Computed values

Crystal	Symmetry	System	observed	Method	Remark	Result
Mg₃Zn₄S₅Se₂	R3m	-	-	PBEsol	-	lowest zone-center optical phonon frequency (negative if imaginary) 27.47 1/cm; ⟨ε∞⟩ 5.456; isotropically averaged refractive index n(λ → ∞) 2.336
Sc4Ga2N	I4/mmm	-	-	HSE06	-	theoretical VBM–CBM gap 0.0 eV
Hf₂TiN	Immm	-	-	TM	doubtful: it includes the strain energy of another functional's geometry	enthalpy of formation -1.0 eV/atom
α-MoO₃	Pnma	-	volume 12.69 Å³/atom (diffraction)	SOGGA11	doubtful	atomic volume 14 Å³/atom
TiNi₃Cu₂	P4/mmm	-	-	r2SCAN	-	product of resistivity and electron mean free path along the c direction 27.55 10⁻¹⁶ Ω m²
RuSn₂	I4/mcm	-	volume 19.37 Å³/atom (diffraction)	r2SCAN+D3(BJ)	-	atomic volume 19 Å³/atom
Mo₂Co₂PtNi	P4/mmm	same cell size and shape as Fe₂Co₂PtNi	-	r2SCAN	-	DOS within ~0.2 eV of EF 0.960 states/eV per atom
TiTa₇	P4/mmm	same cell size and shape as TiMo₇	-	r2SCAN	-	lowest zone-center optical phonon frequency (negative if imaginary) 99.10 1/cm
ordered Cd₀.₄Zn₀.₆S₀.₂Se₀.₈	R3m	-	-	PBEsol	-	atomic volume 24 Å³/atom
LaPtGe2Si	I4mm	-	-	OFR2	-	enthalpy of formation -0.8 eV/atom
BaZn₂AgGe	I4mm	-	-	PBEsol	-	incompressibility 61 GPa
K2Cd2STe2	C2/m	-	-	r2SCAN	-	avg. NN distance (Cd) 2.493 angstrom